Within PW91, rhombohedral LaPt2Si [R-3m, No. 166] is found to have a volume per atom of 20.7 Å^3/atom. C54 Si2Ti [Fddd, No. 70] was studied in optB88-vdW, where its volume per atom equals 14.5 Å^3/atom. Experimentally, Si2Ti (Fddd) has a volume of 14.14 Å³/atom (diffraction). Within PBEsol, cubic Co2Nb [Fd-3m, No. 227] (+1% (111) biaxial strain) is found to have a volume per atom of 12.3 Å^3/atom. In experiments on unstrained Co2Nb (Fd-3m), the volume is 12.95 Å³/atom (diffraction). Within PBE, B1 InN is found to have a volume per atom of 13.1 Å^3/atom. As measured, InN (P63mc) has a volume of 15.39 Å³/atom (diffraction).